3R-CuInO₂ by r2SCAN0 → theoretical widest gap near the Fermi level 2.654 eV, theoretical gap between filled and empty levels 2.654 eV
RaSr2S3 (P-3m1) by DSH → theoretical widest gap near the Fermi level 4.122 eV, theoretical gap between filled and empty levels 4.122 eV
tetragonal CdSb₂ (I4₁22), Si_{Sb}, 1 of 16 replaced by HSE06 → theoretical widest gap near the Fermi level 0.425 eV, theoretical gap between filled and empty levels 0.000 eV
Cd3HgSeTe3 (P3m1), As substituting for Te (next to 4 Cd), 1 in 12 by HSE06 → theoretical widest gap near the Fermi level 0.654 eV, theoretical gap between filled and empty levels 0.000 eV
trigonal ordered HfS₁.₆Se₀.₄ (P3m1), N_{S} (site 6 of 8), 1 of 24 replaced by HSE06+D3(BJ) (remark: doubtful) → theoretical widest gap near the Fermi level 0.811 eV [experimental value: undoped HfS1.6Se0.4 (alloy, P-3m1): band gap = 1.73 eV (300 K, optical absorption edge)]
monoclinic Cd₂Zn₃SSe₄ (C2) by HSE06 → theoretical widest gap near the Fermi level 2.041 eV, theoretical gap between filled and empty levels 2.041 eV
alpha-Ga₂O₃, Nb_{Ga}, 1 of 16 replaced by DD-RSH-CAM → theoretical widest gap near the Fermi level 4.195 eV, theoretical gap between filled and empty levels 1.831 eV, net spin moment of the cell 2 μB, largest spin moment on one atom 1.172 μB [experimental value: undoped Ga2O3 (α, corundum, R-3c): band gap = 5.1 eV]
TiMo2S5Se, Br substituting for S (site 1 of 5) in a sheet, 1 in 15 by HSE06 → theoretical widest gap near the Fermi level 0.712 eV, theoretical gap between filled and empty levels 0.000 eV
tetragonal Cd₆SSe₂Te₃ (P-4m2), neutral v_{Cd} (site 1 of 3), 24-atom supercell by PBEsol+D3 (remark: doubtful: the cell, or its vacuum, may be too small for this result) → theoretical widest gap near the Fermi level 0.649 eV, theoretical gap between filled and empty levels 0.649 eV
orthorhombic BaAu₂SiSe₄ (I222), neutral Si_{Au}, 32-atom supercell by HSE06 (remark: doubtful) → theoretical widest gap near the Fermi level 0.699 eV
orthorhombic Sr₂Sb₂O₇ (Imma), neutral v_{Sb} (site 1 of 2), 44-atom supercell by r2SCAN (remark: doubtful) → theoretical widest gap near the Fermi level 0.775 eV [experimental value: undoped Sr2Sb2O7 (weberite, Imma): band gap = 4.0 eV]
chalcopyrite MgSnSb₂, Ca_{Mg}, 1 of 10 replaced by r2SCAN+rVV10 → theoretical widest gap near the Fermi level 0.730 eV, theoretical gap between filled and empty levels 0.730 eV
orthorhombic RbC (Pnma), neutral Heᵢ, 32-atom supercell by HISS → theoretical widest gap near the Fermi level 5.429 eV, theoretical gap between filled and empty levels 5.429 eV
trigonal RbFeS₂O₈ (P-3), neutral v_{S}, 36-atom supercell by PBEsol (remark: not the ground state; doubtful: two programs disagree under PBEsol) → theoretical widest gap near the Fermi level 0.313 eV, theoretical gap between filled and empty levels 0.291 eV
Pb4Cd2Se3Te3 (Cm) by HSE06 → theoretical widest gap near the Fermi level 0.874 eV, theoretical gap between filled and empty levels 0.874 eV
monoclinic BaFe₂F₈ (C2), Cl_{F} (site 2 of 4), 1 of 24 replaced by DD-r2SCANH → theoretical widest gap near the Fermi level 5.729 eV, theoretical gap between filled and empty levels 5.729 eV, net spin moment of the cell 0.000 μB, largest spin moment on one atom 4.330 μB
orthorhombic Ba₂WO₅ (Pnma), substitutional vanadium impurity at the tungsten site, 1 of 4 replaced by HSE06 → theoretical widest gap near the Fermi level 2.869 eV, theoretical gap between filled and empty levels 0.916 eV, net spin moment of the cell 1 μB, largest spin moment on one atom 0.297 μB [experimental value: undoped Ba2WO5 (Pnma): band gap = 3.9 eV (powder, UV-vis diffuse reflectance)]
triclinic PbSnSTe (P1), Bi_{Te} (next to 2 Pb and 4 Sn), 1 of 8 replaced by HSE06 (remark: doubtful: the cells may differ in a second way, such as a distortion that only some of them made, so their differences needn't come from the stated change) → theoretical widest gap near the Fermi level 0.375 eV, theoretical gap between filled and empty levels 0.000 eV
stannite-type Cu₂HgSnSe₄ by HSE06 → theoretical widest gap near the Fermi level 0.304 eV, theoretical gap between filled and empty levels 0.304 eV [experimental value: band gap = 0.17 eV (tetragonal)]
As₂S₂Se, P_{As} (site 2 of 2) in a sheet, 1 of 8 replaced by HSE06 → theoretical widest gap near the Fermi level 2.906 eV, theoretical gap between filled and empty levels 2.906 eV
trigonal La₂H₂Cl₃I (P3m1) by LDA → theoretical widest gap near the Fermi level 3.415 eV, theoretical gap between filled and empty levels 3.415 eV
monoclinic ZrO₂ (P2₁/c), W_{Zr}, 1 of 8 replaced by DD-PBE0 → theoretical widest gap near the Fermi level 2.602 eV, theoretical gap between filled and empty levels 2.593 eV, net spin moment of the cell 2 μB [experimental value: undoped ZrO2 (P21/c): band gap = 5.5 eV]
triclinic Ba₄Zn₂Si₄SO₁₃ (P1) by HSE06 → theoretical widest gap near the Fermi level 5.201 eV, theoretical gap between filled and empty levels 5.201 eV
trigonal V₂AlF₉ (P-3m1), Co_{V}, 1 of 6 replaced by BEEF-vdW (remark: doubtful: the moment doesn't fit the electron count, so bands are partly filled on this k-mesh) → theoretical widest gap near the Fermi level 1.272 eV, theoretical gap between filled and empty levels 0.000 eV